Computed values

α-Ge$_3$N$_4$ was studied in HSE06@PBE, where its calculated band gap equals 3.39 eV. AuYSeTe [P3m1] (at 2 GPa) was studied in PBEsol, where its calculated band gap equals 0.00 eV. Al$_3$GaO$_6$ [R3] was studied in PBE0@PBE, where its calculated band gap equals 7.39 eV. As measured, Al3GaO6 (alloy, R-3c) has a band gap of 7.88 eV (film, XPS energy-loss onset). Within PBE, 4H-SiC (under biaxial strain of -4.5% in the (0001) plane) is found to have a calculated band gap of 1.82 eV. Experimentally, unstrained SiC (4H polytype, P63mc) has a band gap of 3.26 eV.